Computed values

monoclinic Ti8MoBi2 (space group C2/m) by r2SCAN meta-GGA => total magnetic moment per atom 0.00 μB per atom
rhombohedral Ba6RhPtAu2 (space group R3) by r2SCAN meta-GGA (remark: metallic, and in good metals electrons carry most of the heat) => bulk-to-shear modulus ratio 2.71, longitudinal wave speed cL 2.46 km s⁻¹, shear sound velocity 1.22 km s⁻¹, average speed of sound 1.37 km s⁻¹, ΘD 119 K, minimum lattice contribution to the thermal conductivity 0.23 W m-1 K-1
tetragonal BaZrIr (space group P4/nmm) by r2SCAN meta-GGA => atomic volume 28.4 Å3/atom
Hf2CoCuGe2 (space group P3m1) by r2SCAN meta-GGA => hafnium 5d density of states at the Fermi energy per eV per hafnium atom 0.14, cobalt 3d density of states at the Fermi energy per eV per cobalt atom 0.27, copper 3d density of states at the Fermi energy per eV per copper atom 0.019, germanium 4s density of states at the Fermi energy per eV per germanium atom 0.003, germanium 4p density of states at the Fermi energy per eV per germanium atom 0.035
triclinic Ag3(NO3)2(SCN) (space group P-1) by r2SCAN meta-GGA => atomic volume 13.8 Å3/atom [observed: volume = 14.09 Å³/atom (293 K, diffraction)]
hexagonal YNi3Sn2 (space group P-62m) by r2SCAN meta-GGA => elastic modulus c11 163 GPa, elastic modulus c12 99.8 GPa, elastic modulus c13 84.5 GPa, elastic modulus c33 187 GPa, elastic modulus c44 45.8 GPa
orthorhombic Ba8Zn (space group Fmmm) by r2SCAN meta-GGA => ⟨V_Bader⟩(Ba) 60.4 Å^3, ⟨V_Bader⟩(Zn) 57.1 Å^3
orthorhombic La2NiScS5 (space group Cmc2_1) by r2SCAN meta-GGA => elastic modulus c11 157 GPa, elastic modulus c12 53.1 GPa, elastic modulus c13 58.2 GPa, elastic modulus c22 143 GPa, elastic modulus c23 54.6 GPa, elastic modulus c33 116 GPa
rhombohedral BaMo6Te8 (space group R-3) by r2SCAN+rVV10 => number of electrons in occupied 5p states per Te atom 4.4, occupied Te 5p band center relative to the Fermi level -3.13 eV
DyNiAl2 (space group Cmcm) by r2SCAN meta-GGA => ε2^inter(3 eV) 11, ε2^inter(5 eV) 9.2
orthorhombic La4N3F (space group Cmmm) by r2SCAN meta-GGA => mean Bader effective charge QB of La 1.62 e, mean Bader effective charge QB of N -1.86 e, mean Bader effective charge QB of F -0.89 e
rhombohedral Ca2Ni7 (space group R-3m) by r2SCAN meta-GGA => mean Bader effective charge QB of Ca 1.31 e, mean Bader effective charge QB of Ni -0.37 e